Calculated properties

SevenNet-0 (machine-learned potential) run on Mg3HgS3Se (P3m1), on the lattice of HgCd3S3Se finished: C44 = 17.52 GPa, VRH Poisson's ratio = 0.263, polycrystalline longitudinal sound velocity = 4.209 km/s, polycrystalline transverse sound velocity = 2.389 km/s, θD from the mean sound velocity = 262.5 K
PET-OMat-S (machine-learned potential) run on CoCuSe2 (P3m1) (remark: not the ground state) finished: C44 = 7.92 GPa, VRH Poisson's ratio = 0.417, polycrystalline longitudinal sound velocity = 3.492 km/s, polycrystalline transverse sound velocity = 1.314 km/s, θD from the mean sound velocity = 163.3 K
DFT (PBEsol) run on simple cubic Ge finished: C44 = 11.40 GPa, VRH Poisson's ratio = 0.354, polycrystalline longitudinal sound velocity = 4.271 km/s, polycrystalline transverse sound velocity = 2.028 km/s, θD from the mean sound velocity = 254.7 K [experimental value: Ge (Fd-3m): Poisson's ratio 0.28, longitudinal speed of sound 5.41 km/s, Debye temperature 360 K (approximate value); Ge (cubic, Fd-3m): transverse speed of sound 3.2 km/s]
DFT (PBE) run on Sn4AuPd6Ag (P-3m1) finished: C44 = 17.41 GPa, VRH Poisson's ratio = 0.412, polycrystalline longitudinal sound velocity = 3.679 km/s, polycrystalline transverse sound velocity = 1.426 km/s, θD from the mean sound velocity = 182.9 K
MACE-MPA-0 (machine-learned potential) run on ZnInCdPd (P4mm) finished: C44 = 32.75 GPa, VRH Poisson's ratio = 0.394
SevenNet-l3i5 (machine-learned potential) run on Al10TaW (P312) finished: C44 = 44.81 GPa
SevenNet-l3i5 (machine-learned potential) run on AgNi (R-3m) finished: C44 = 38.83 GPa, VRH Poisson's ratio = 0.351, polycrystalline longitudinal sound velocity = 4.505 km/s, polycrystalline transverse sound velocity = 2.156 km/s, θD from the mean sound velocity = 294.8 K
EAM (force field) run on NiCo3Fe4 (P4/mmm) finished: C44 = 122.6 GPa
PET-OMat-S (machine-learned potential) run on InVScC (P-6m2) finished: C44 = 58.53 GPa
PET-OMAD-S (machine-learned potential) run on WO3 (P4/nmm) finished: C44 = 57.97 GPa
PET-OMat-S (machine-learned potential) run on Ga3In2Ti3 (P-6m2) finished: C44 = 43.21 GPa
PET-OMat-S (machine-learned potential) run on Ge7Si5 (P3m1) finished: C44 = 45.51 GPa, VRH Poisson's ratio = 0.203, estimated Vickers hardness (empirical correlation) = 7.739 GPa, polycrystalline longitudinal sound velocity = 5.841 km/s, polycrystalline transverse sound velocity = 3.565 km/s, θD from the mean sound velocity = 416.7 K
PBEsol+D3(BJ) run on t-Se finished: C44 = 55.83 GPa [experimental value: C44 14.9 GPa (hexagonal, single crystal, 300 K)]
DFT (PBEsol) run on PtSe (Fm-3m), on the lattice of PdSe finished: C44 = 9.97 GPa, VRH Poisson's ratio = 0.403
r2SCAN+rVV10 run on w-InN finished: C44 = 49.79 GPa, VRH Poisson's ratio = 0.327, estimated Vickers hardness (empirical correlation) = 8.396 GPa, polycrystalline longitudinal sound velocity = 5.605 km/s, polycrystalline transverse sound velocity = 2.841 km/s, θD from the mean sound velocity = 380.0 K [experimental value: Vickers hardness 11.2 GPa, Debye temperature 674 K (300 K); InN (P63mc): C44 55 GPa (film, grazing-incidence inelastic x-ray scattering)]
PET-OMat-S (machine-learned potential) run on Mg6SSe4Te (P3m1) finished: C44 = 12.64 GPa, VRH Poisson's ratio = 0.342, polycrystalline longitudinal sound velocity = 4.502 km/s, polycrystalline transverse sound velocity = 2.205 km/s, θD from the mean sound velocity = 244.4 K
PET-OMAD-S (machine-learned potential) run on WAlCAs (P3m1) finished: C44 = 29.29 GPa, VRH Poisson's ratio = 0.421, polycrystalline longitudinal sound velocity = 4.817 km/s, polycrystalline transverse sound velocity = 1.777 km/s, θD from the mean sound velocity = 238.0 K
MACE-MPA-0 (machine-learned potential) run on BiCd3PAs2 (P-6m2) finished: C44 = 1.98 GPa, VRH Poisson's ratio = 0.420
PET-OMat-S (machine-learned potential) run on Co3Ti3SiGe2 (P-62m) finished: C44 = 104.3 GPa
GFN1-xTB (tight binding) run on Ge9Si (R3m) finished: C44 = 31.11 GPa, VRH Poisson's ratio = 0.286, estimated Vickers hardness (empirical correlation) = 5.216 GPa, polycrystalline longitudinal sound velocity = 4.958 km/s, polycrystalline transverse sound velocity = 2.713 km/s, θD from the mean sound velocity = 311.7 K
PET-OMat-S (machine-learned potential) run on InLi2Sb (P4/mmm) finished: C44 = 21.96 GPa, VRH Poisson's ratio = 0.285, polycrystalline longitudinal sound velocity = 3.470 km/s, polycrystalline transverse sound velocity = 1.902 km/s, θD from the mean sound velocity = 230.6 K
DFT (PBE) run on AlMg3 (Pm-3m) finished: C44 = 26.26 GPa, direction-averaged ωp = 8.044 eV, product of resistivity and electron mean free path, averaged over directions = 8.623 10⁻¹⁶ Ω m², VRH Poisson's ratio = 0.277, polycrystalline longitudinal sound velocity = 6.197 km/s, polycrystalline transverse sound velocity = 3.441 km/s
rev-vdW-DF2 run on fcc Ir (Fm-3m) finished: C44 = 274.9 GPa [experimental value: C44 256 GPa (single crystal, 300 K)]
CHGNet 0.3.0 (machine-learned potential) run on MgCd2HgO4 (R3m) finished: C44 = 16.64 GPa, VRH Poisson's ratio = 0.416, polycrystalline longitudinal sound velocity = 4.134 km/s, polycrystalline transverse sound velocity = 1.567 km/s, θD from the mean sound velocity = 208.8 K